Calculated properties

Calculations on Ni4FePt3 intermetallic (I4/mmm, tetragonal) with GGA-PBEsol yield a theoretical bandgap of 0.00 eV.

With GGA-PBEsol, we obtain for CdZnSe2 (P3m1) (+3% shear strain between [1-100] and [0001]) a theoretical bandgap of 0.63 eV. Experiment gives unstrained CdZnSe2 (alloy, F-43m) a band gap of 2.1 eV (experimental value quoted from Adachi's 2009 compilation).

Calculations on ceria (CeO2) (shear strain of +1.5% between the [110] and [001] directions) with PBE0 yield a theoretical bandgap of 4.20 eV. Experiment gives unstrained CeO2 (Fm-3m) an optical gap of 3.25 eV (from O 2p to Ce 4f states, at an unstated temperature, by diffuse reflectance).

Calculations on SrS2 (strontium disulfide) (I4/mmm, tetragonal) with r²SCAN yield a theoretical bandgap of 1.92 eV. As measured, SrS2 (C2/c) has a band gap of 2.47 eV (nanostructure, diffuse reflectance).